At the DFT (r2SCAN) level, Ta5Ga3 (I4/mcm) (+0.8% biaxial strain in the (110) plane) shows a lattice constant a of 10.23 Å, a lattice constant c of 5.136 Å, a density of 13.77 g/cm³, a mean distance to the nearest neighbour of 2.672 Å, a shortest distance from Ga to its first shell of neighbours of 2.568 Å and a longest distance from Ga to its first shell of neighbours of 2.968 Å. Experimentally, unstrained Ta5Ga3 (I4/mcm) has a = 10.22, c = 5.112 Å (single crystal, 293 K, single-crystal X-ray diffraction).